Compound  Symmetry  System  Functional  Remark  Result  measured
cubic Pb2FeTaO6  Fm-3m  ferromagnetically ordered  HSE06  -  net spin moment 0.50 Bohr magnetons per atom  -
WSe2  -  free-standing 2D crystal  rev-vdW-DF2  -  ionization potential 5.22 eV  -
Se  P3121  -  HSE06  -  calculated lowest direct bandgap 1.189 eV  smallest direct gap = 1.95 eV (at an unstated temperature)
rhombohedral Fe3In2  R-3m  -  PET-OMat-S (machine-learned potential)  -  volume 16.1 Å^3/atom  -
tetragonal MoTiCN  P4/mmm  -  LDA  -  formation enthalpy -0.89 eV per atom  -
PbZrO3  Amm2  +1.6% biaxial strain in the (010) plane, other dimensions held  r²SCAN  -  harmonic mean of the directional hole effective masses 0.659 m₀; ⟨σ∥⟩ (tension positive) 4.413 GPa  -
trigonal Zn3SeTe2  P3m1  -  PET-OMAD-S+D3(BJ) (machine-learned potential)  -  volume 25.2 Å^3/atom  -
orthorhombic GeO2  C2221  -  LDA  doubtful  harmonic mean of the directional hole effective masses 3.040 m₀  -
tetragonal CuCd2GaS4  I-42m  -1.2% equibiaxial strain in (100)  PET-MAD-S 1.6 (machine-learned potential)  -  volume 21.7 Å^3/atom  -
monoclinic LuScTa2Se8  Cm  -1.5% equibiaxial strain in (010)  PBE  -  harmonic mean of the directional hole effective masses 0.457 m₀; E_strain 3.086 meV atom⁻¹; ⟨σ∥⟩ (tension positive) -1.181 GPa  -
B3N2P  Cm  -  PBEsol  -  lattice parameter along the a axis 10.18 Å; lattice parameter b 2.761 Å; c lattice constant 6.764 Å; theoretical density 3.325 g/cm^3; average nearest-neighbor distance ⟨dNN⟩ 1.637 Å; β angle of the conventional unit cell 106.1 °  -
rhombohedral Ga2Al3P4As  R3m  -  PBEsol  -  electron effective mass m* 0.33 m₀  -
low cristobalite (SiO2)  -  -  RPBE  -  Hill shear modulus 40.19 GPa; E_VRH 77.25 GPa; second-order elastic constant C11 71.35 GPa; second-order elastic constant C12 7.43 GPa; second-order elastic constant C13 2.09 GPa; second-order elastic constant C33 52.43 GPa  shear modulus = 39.1 GPa (single crystal, Brillouin scattering), Young's modulus = 65 GPa (low cristobalite, 296 K), C11 = 59.4 GPa (Brillouin scattering), C12 = 3.8 GPa (Brillouin scattering), C13 = -4.4 GPa (Brillouin scattering), C33 = 42.4 GPa (Brillouin scattering)
tetragonal SrTiO3  I4/mcm  -3% (001) biaxial strain, out-of-plane dimension fixed  PBE  without LO-TO splitting  highest-frequency Γ mode without LO–TO splitting 855 cm-1  unstrained SrTiO3 (cubic perovskite, Pm-3m): highest zone-centre phonon = 546.1 cm⁻¹ (single crystal, 300 K, FTIR reflectivity)
BaMn2As2  I4/mmm  -0.5% biaxial strain in the (001) plane  PBEsol  -  net spin moment 0.00 Bohr magnetons per atom  -
orthorhombic InAlPSb  Pmm2  +2% (001) biaxial strain, out-of-plane dimension fixed  HSE06  -  calculated lowest direct bandgap 0.618 eV  -
trigonal Li2MnN2  P-3m1  uniaxial [1-100] strain of +0.75%  LAK  -  net spin moment 0.60 Bohr magnetons per atom  -
Os4GeSi3  R3  -  PBEsol  -  formation enthalpy -0.27 eV per atom  -
rhombohedral Hf2Ta2NbC5  R-3m  -1% equibiaxial strain in (0001)  optB88-vdW  -  calculated energy band gap 0.00 eV  -
monoclinic MnCu5  P2/m  +2.25% strain along [001], no Poisson relaxation  MACE-MPA-0 (machine-learned potential)  -  E_strain 4.414 meV atom⁻¹; axial stress under uniaxial loading (tensile positive) 4.924 GPa  -
hexagonal RuIrGe  P63/mmc  -  PET-MAD-S 1.6 (machine-learned potential)  -  second-order elastic constant C11 202.8 GPa; second-order elastic constant C12 369.4 GPa; second-order elastic constant C13 127.8 GPa; second-order elastic constant C33 383.9 GPa; second-order elastic constant C44 46.14 GPa  -
cubic Ge5C3  P-43m  -  LDA  -  wavenumber of the lowest-lying optical phonon at the Brillouin zone centre (negative if imaginary) 150.3 cm-1  -
hexagonal InGaS2  P-6m2  +2.25% equibiaxial strain in (0001)  PBE+D3(BJ)  -  lattice parameter along the a axis 3.817 Å; c lattice constant 15.60 Å; theoretical density 4.195 g/cm^3; average nearest-neighbor distance ⟨dNN⟩ 2.466 Å; smallest first-neighbour distance of gallium 2.416 Å; distance from gallium to the furthest atom in its first coordination sphere 2.462 Å  -
Nb3P  I-42m  at 5 GPa  PET-OMat-S (machine-learned potential)  -  volume 16.3 Å^3/atom  -
NaPSeTe  P3m1  on the lattice of NaAsSeTe  HSE06@PBE  -  calculated lowest direct bandgap 0.391 eV  -
CuAlTe2  P3m1  -  PBEsol  -  wavenumber of the lowest-lying optical phonon at the Brillouin zone centre (negative if imaginary) 33.53 cm-1  -
MgAgAs-type ErNiSb  -  -1.5% equibiaxial strain in (001)  r²SCAN  -  net spin moment 1.00 Bohr magnetons per atom  -
trigonal TiMoN2  P3m1  -  PET-OMat-S (machine-learned potential)  -  second-order elastic constant C44 200.3 GPa; Poisson's ratio (Voigt–Reuss–Hill average) 0.251; polycrystalline P-wave velocity 8.600 km/s; polycrystalline transverse sound velocity 4.957 km/s; θD from the mean sound velocity 762.2 K  -
Li6MoO6  R-3  -  PET-MAD-S 1.6 (machine-learned potential)  -  Hill shear modulus 51.28 GPa; E_VRH 130.2 GPa; second-order elastic constant C11 150.8 GPa; second-order elastic constant C12 70.58 GPa; second-order elastic constant C13 60.75 GPa; second-order elastic constant C33 161.1 GPa  -
monoclinic Cd2HgZnSe4  Cm  -1% equibiaxial strain in (001)  PET-OMat-S (machine-learned potential)  -  E_strain 1.066 meV atom⁻¹; ⟨σ∥⟩ (tension positive) -0.611 GPa  -
orthorhombic RuNiGe2  Pmn21  -3% equibiaxial strain in (010)  r²SCAN  -  volume 13.7 Å^3/atom  -
monoclinic Na3AlP2  C2/c  -1.5% equibiaxial strain in (001)  PET-OMat-S+D3(BJ) (machine-learned potential)  -  E_strain 1.526 meV atom⁻¹; ⟨σ∥⟩ (tension positive) -0.785 GPa  -